{"formula": "CsCl-type TiFe", "xc": "vdW-DF3-opt2", "cell volume per atom [Å3/atom]": 12.6, "expt.": "volume 13.18 Å³/atom (diffraction)"}
{"formula": "Pb4V2O4(Se2O5)(SeO3)4", "sg": "Fdd2", "xc": "HSE06+D3", "cell volume per atom [Å3/atom]": 14.8, "expt.": "volume 15.07 Å³/atom (296 K, diffraction)"}
{"formula": "rock-salt NaBr", "xc": "PET-OMat (a learned potential that was trained on PBE), at its own relaxed structure and not DFT's", "cell volume per atom [Å3/atom]": 27.4, "expt.": "volume 26.65 Å³/atom (305 K, diffraction)"}
{"formula": "CsCl-type CsAu", "sg": "Pm-3m, cubic", "xc": "vdW-DF3-opt2", "cell volume per atom [Å3/atom]": 37.4, "expt.": "volume 38.60 Å³/atom (293 K, diffraction)"}
{"formula": "Cu2ZnSnSe4", "sg": "I-42m", "xc": "optB86b-vdW", "cell volume per atom [Å3/atom]": 23.4, "expt.": "volume 22.93 Å³/atom (diffraction)"}
{"formula": "Li2WO4", "sg": "R-3", "xc": "MS2", "cell volume per atom [Å3/atom]": 13.5, "expt.": "volume 13.61 Å³/atom (diffraction)"}
{"formula": "ZrI3", "sg": "Pmmn, orthorhombic", "xc": "MACE-MPA-0 (a learned potential that was trained on PBE), at its own relaxed structure and not DFT's", "remark": "in space group P6_3/mcm", "cell volume per atom [Å3/atom]": 44.1, "expt.": "ZrI3 (P63/mcm): volume 37.78 Å³/atom (diffraction)"}
{"formula": "ilmenite NaBiO3", "sg": "R-3, rhombohedral", "xc": "PBE+D3", "cell volume per atom [Å3/atom]": 14.5, "expt.": "volume 14.31 Å³/atom (diffraction)"}
{"formula": "TiOCl", "sg": "Pmmn, orthorhombic", "xc": "DFT (PBEsol)", "cell volume per atom [Å3/atom]": 16.9, "expt.": "volume 17.06 Å³/atom (diffraction)"}
{"formula": "Dy2O3", "sg": "Ia-3", "xc": "AM05", "cell volume per atom [Å3/atom]": 14.7, "expt.": "volume 15.01 Å³/atom (diffraction)"}
{"formula": "double perovskite Ba2MgWO6", "sg": "Fm-3m, cubic", "xc": "optB86b-vdW", "cell volume per atom [Å3/atom]": 13.3, "expt.": "volume 13.32 Å³/atom (diffraction)"}
{"formula": "TbInO3", "sg": "P63cm", "xc": "vdW-DF-cx", "cell volume per atom [Å3/atom]": 14.1, "expt.": "volume 14.14 Å³/atom (273 K, diffraction)"}
{"formula": "cubic Laves phase HfCo2", "xc": "PET-OMATPES (a learned potential that was trained on r2SCAN), at its own relaxed structure and not DFT's", "cell volume per atom [Å3/atom]": 13.6, "expt.": "volume 13.68 Å³/atom (diffraction)"}
{"formula": "ZrCl3", "sg": "P6_3/mcm, hexagonal", "xc": "vdW-DF3-opt2", "cell volume per atom [Å3/atom]": 25.9, "expt.": "ZrCl3 (C2/m): volume 40.84 Å³/atom (diffraction)"}
{"formula": "KInS2", "sg": "C2/c", "xc": "hybrid DFT (HSE06)", "cell volume per atom [Å3/atom]": 28.7, "expt.": "volume 27.91 Å³/atom (diffraction)"}
{"formula": "monoclinic Ag2Te", "xc": "r2SCAN+D3", "cell volume per atom [Å3/atom]": 22.4, "expt.": "volume 22.56 Å³/atom (297 K, diffraction)"}
{"formula": "MnP-type RhGe", "xc": "BEEF-vdW", "cell volume per atom [Å3/atom]": 15.7, "expt.": "volume 15.01 Å³/atom (diffraction)"}
{"formula": "FeAl2O4", "sg": "Fd-3m, cubic", "xc": "PET-OMATPES (a learned potential that was trained on r2SCAN), at its own relaxed structure and not DFT's", "cell volume per atom [Å3/atom]": 9.6, "expt.": "volume 9.69 Å³/atom (diffraction)"}
{"formula": "pyrite-type RuS2", "sg": "Pa-3", "xc": "r2SCANh", "cell volume per atom [Å3/atom]": 14.8, "expt.": "volume 14.72 Å³/atom (diffraction)"}
{"formula": "hexagonal FeGe", "sg": "P6/mmm, hexagonal", "xc": "PET-OMat (a learned potential that was trained on PBE), at its own relaxed structure and not DFT's", "cell volume per atom [Å3/atom]": 14.4, "expt.": "FeGe (P213): volume 12.89 Å³/atom (diffraction)"}
{"formula": "CuAs2O4", "sg": "P4_2/mbc, tetragonal", "xc": "DFT (r2SCAN)", "cell volume per atom [Å3/atom]": 14.9, "expt.": "volume 14.65 Å³/atom (diffraction)"}
{"formula": "CdCl2-type FeCl2", "xc": "HSEsol", "cell volume per atom [Å3/atom]": 22.8, "expt.": "volume 21.91 Å³/atom (diffraction)"}
{"formula": "LiBH4", "sg": "Pnma, orthorhombic", "xc": "DFT (r2SCAN)", "cell volume per atom [Å3/atom]": 8.6}
{"formula": "herzenbergite (SnS)", "xc": "SCAN", "cell volume per atom [Å3/atom]": 25.2, "expt.": "volume 24.19 Å³/atom (diffraction)"}
{"formula": "TaCl3", "sg": "C2/m, monoclinic", "xc": "DFT (PBEsol)", "cell volume per atom [Å3/atom]": 24.4, "expt.": "TaCl3 (Fd-3m): volume 41.17 Å³/atom (diffraction)"}
{"formula": "orthorhombic OsB2", "sg": "Pmmn", "xc": "PBE0", "cell volume per atom [Å3/atom]": 9.0, "expt.": "volume 9.14 Å³/atom (diffraction)"}
{"formula": "Pb2NbO2(SeO3)2Cl", "sg": "P21", "xc": "DFT (r2SCAN)", "cell volume per atom [Å3/atom]": 16.8, "expt.": "volume 16.40 Å³/atom (293 K, diffraction)"}
{"formula": "Na2B8O13", "sg": "P2_1/c, monoclinic", "xc": "optB88-vdW", "cell volume per atom [Å3/atom]": 10.4, "expt.": "volume 10.47 Å³/atom (diffraction)"}
{"formula": "BaCu2GeS4", "sg": "P3_121, trigonal", "xc": "SCAN", "cell volume per atom [Å3/atom]": 21.6, "expt.": "BaCu2GeS4 (P31): volume 21.65 Å³/atom (diffraction)"}
{"formula": "otavite (CdCO3)", "sg": "R-3c, rhombohedral", "xc": "DFT (r2SCAN)", "cell volume per atom [Å3/atom]": 11.5, "expt.": "volume 11.39 Å³/atom (diffraction)"}
{"formula": "D88 Ti5Si3", "xc": "MACE-MPA-0 (a learned potential that was trained on PBE), at its own relaxed structure and not DFT's", "cell volume per atom [Å3/atom]": 15.5, "expt.": "volume 15.57 Å³/atom (diffraction)"}
{"formula": "CdSb", "sg": "Pbca", "xc": "OFR2", "cell volume per atom [Å3/atom]": 28.5, "expt.": "volume 28.46 Å³/atom (diffraction)"}